Formula & Space group & Theory & Remark & Result & experiment \\
\hline
AuCu3-type TmIn3 & - & PBE+D3 & - & enthalpy of formation -0.4 eV/atom & - \\
monoclinic Ir1 Na2 O3 & C2/m & vdW-DF3-opt2 & - & unit cell dimension a 5.484 Å; lattice parameter b 9.461 Å; c lattice constant 5.556 Å; ∠(a, c) 109.54 ° & a = 5.427, b = 9.395, c = 5.614 Å (monoclinic honeycomb, single crystal, x-ray diffraction, on the paper's own axes) \\
SmScO3 & Pnma & HSE06 & - & unit cell dimension a 5.760 Å; lattice parameter b 7.967 Å; c lattice constant 5.508 Å & a = 5.762, b = 7.967, c = 5.534 Å (diffraction, on the paper's own axes) \\
NiTa2O6 & P42/mnm & r2SCAN & - & local spin moment on Ni 1.66 μB & ordered moment = 1.93 μB (for Ni, at 2 K, by neutron diffraction, on a powder) \\
demicheleite-(Br) (BiSBr) & Pnma & revPBE & it relaxed far from the starting structure & unit cell dimension a 9.126 Å; lattice parameter b 4.170 Å; c lattice constant 12.954 Å & a = 8.155, b = 4.064, c = 9.86 Å (powder X-ray diffraction, on the paper's own axes) \\
monoclinic Al1 Br3 & P2_1/c & revPBE & it relaxed far from the starting structure & volume per atom 68 Å³ per atom & volume = 33.86 Å³/atom (diffraction) \\
B2 CsCl & - & r2SCAN0 & of the electrons alone, at long wavelengths & index of refraction 1.62; refractive index anisotropy (Δn) 0.000 & refractive index = 1.6418 (cubic, at 589 nm, 298 K) \\
rock-salt PdH & - & LDA & - & enthalpy of formation -0.2 eV/atom & - \\